SevenNet-l3i5 (machine-learned potential) predicts that monoclinic HfO2 (P21/c) has an energy of formation of -3.56 eV/atom. In the lab, it shows a formation enthalpy of -1145 kJ/mol (298 K, Barin thermochemical tables).
DFT-PBE predicts that MnFeNi2 (I-4m2) has a net moment of 1.84 μB/atom.
DFT-PBE gives the (001) surface of Ni2GeSi (P21/m) (5.8 Å film) a mean distance to the nearest neighbour of 2.304 Å, a distance between the film's outermost nuclei of 4.570 Å and a shortest distance between two atoms of 2.268 Å.
RPBE gives a PbCl$_{2}$(110) slab (#225) (4.9 Å thin film) an electron affinity of 2.98 eV.
DFT (r2SCAN) gives Hg substituting for In in SrInSn (P63/mmc) (8.33% Hg) (remark: doubtful: differences from other cells or methods may come from unequal k-meshes, smearings or other settings) a lattice constant a of 4.810 Å, a lattice constant c of 18.88 Å, a mean distance from the doped site to its 7 nearest neighbours of 3.138 Å and a change in volume per atom of -0.463 %.
DFT-PBEsol predicts that a B31 NiSi(110) slab (8.4 Å thin film) has a density of states within about 0.2 eV of the Fermi level of 0.382 states/eV per atom.
DFT (LDA) predicts that the point defect In$_\text{Si}$ (site 1 of 2) in ordered Mg$_{0.5}$Zn$_{0.5}$SiO$_{3}$ (#146) (1-in-8 replacement) has a lattice constant a of 4.798 Å, a lattice constant c of 13.58 Å, a mean distance from the doped site to its 6 nearest neighbours of 2.095 Å and a change in volume per atom of 3.657 %.
HSE06@PBE predicts that a sheet of WMoSe4 (Pmmn) (2 layers) has an ionization energy of 5.22 eV.
PBE+D3(BJ) gives antiperovskite Sr3SnO (Pm-3m) a bulk modulus of 49 GPa.
DFT-PBE predicts that Sc substituting for Ta in HfTaC2 (R-3m) (25% Sc) has a density of states within about 0.4 eV of the Fermi level of 0.208 states/eV per atom.
revPBE gives an AgPb(110) slab (#221) (15.5 Å thin film) (remark: doubtful: it includes the strain energy of another functional's geometry) a surface energy of 0.33 J/m2.
DFT-PBE predicts that Al$_{2}$B$_{4}$P$_{5}$N (#8) has a density of 2.843 g/cm³, a mean distance to the nearest neighbour of 1.874 Å, a lattice constant a of 5.772 Å, a lattice constant b of 9.848 Å, a lattice constant c of 5.469 Å and a β of the conventional cell of 90.53 °.